With PET-OMat-S+D3(BJ) (machine-learned potential), we obtain for GeIBr2 [C2/m] (at 8 GPa) an atomic volume of 26 Å³ per atom.

Calculations on W2V2Ge3Si5 [P4mm] with SevenNet-l3i5 (machine-learned potential) (remark: without LO-TO splitting) yield a highest phonon wavenumber at q = 0 (without LO–TO splitting) of 463 1/cm.

With LDA, we obtain for BaVZnF6 [P312] an atomic volume of 15 Å³ per atom.

With optB88-vdW, we obtain for SrZn2P [I-4m2] an atomic volume of 23 Å³ per atom.

Measurements on ScVO4 (I41/amd) find an optical gap of 3.49 eV (77 K, lowest band of the luminescence excitation spectrum). Calculations on scheelite-type ScVO4 [I41/a] with TASK yield a theoretical direct gap Eg,dir of 3.104 eV.

Calculations on Cd2GeSe4 [I-42m] with r2SCAN yield a CBM effective mass of 0.19 m0.

With PBEsol+SOC, we obtain for VFeB2 [Amm2] (at 10 GPa) a density of states N(E) averaged over approximately EF ± 0.2 eV of 0.548 states/eV per atom, a maximum local spin moment of 1.500 Bohr magnetons and a maximum absolute local orbital moment of 0.016 Bohr magnetons.

With HSE06, we obtain for Ag2In2GeO6 [C2/m] an In–neighbour distance averaged over the 6 closest atoms of 2.176 Å.

Calculations on AuZnAl4 [I4_1/amd] (on the lattice of NiZnAl4) with PBEsol yield a 300 K lattice-scattering resistivity in the basal plane of 5.962 micro-ohm cm, a 300 K lattice-scattering resistivity along c of 6.680 micro-ohm cm, a total EPC strength λ of 0.222 and an electron mean free path (EMFP) at 300 K of 26.34 nm.

Calculations on Sc3Se2SF3 [R32] with PBEsol yield a harmonic average of the effective mass of holes over crystal directions of 0.436 m0, a G_VRH of 42.41 GPa, a Young's modulus (Voigt–Reuss–Hill average) of 113.1 GPa, an elastic constant C11 of 188.8 GPa and an elastic constant C12 of 129.4 GPa.

Calculations on ScGaO3 [R32] with PET-MAD-S 1.6 (machine-learned potential) yield an elastic constant C44 of 84.13 GPa, a VRH Poisson's ratio of 0.308, a polycrystalline longitudinal elastic wave velocity vl of 7.995 km/s, a polycrystalline transverse sound velocity of 4.210 km/s and a θD^el of 636.4 K.

As measured, GaAs (F-43m) has a volume of 22.59 Å³/atom (diffraction). Calculations on gallium monoarsenide [I4mm] with PET-OMat-S (machine-learned potential) yield an atomic volume of 21 Å³ per atom.